Compound & Space group & Case & measured & Theory & Calculated smallest direct gap [eV] \\
\hline
NaLiS$_{2}$ (sodium lithium sulfide) & #12 & (010) facet, thickness t = 4.6 Å & - & HSE06@PBE & 3.222 \\
B6As & R-3m & (0001) surface, 7.9 Å film & B6As (R-3m): smallest direct gap 3.46 eV (film, room-temperature spectroscopic ellipsometry) & r2SCAN & 1.487 \\
GaAl$_{2}$N$_{3}$ (gallium aluminum nitride) & #36 & (100) facet, thickness t = 4.7 Å & GaAl2N3 (alloy, P63mc): band gap 4.87 eV (film, optical transmittance and reflectance) & HSE06@PBE & 3.044 \\
BiSb3Te6 & Pm & sheet, 2 layers & bulk BiSb3Te6 (alloy, R-3m): band gap 0.17 eV (FTIR absorption edge) & r2SCAN+D4 & 0.573 \\
chalcopyrite-type ZnGeP$_{2}$ (110) surface & - & thickness t = 7.8 Å & bulk ZnGeP2 (chalcopyrite, I-42d): smallest direct gap 2.37 eV (300 K, A transition, pseudodirect material) & HSE06@PBE & 1.786 \\
In$_{2}$ScAlN$_{4}$ (indium scandium aluminum nitride) & #8 & - & - & HSEsol & 2.102 \\
chalcopyrite-type CuPN$_{2}$ & - & - & - & PBE+D3(BJ) & 2.118 \\
AgCl (silver chloride) & - & thin (001)-oriented layer, thickness ≈ 11 Å, Li substituted for the outermost Ag & - & PBE0@PBE & 5.673 \\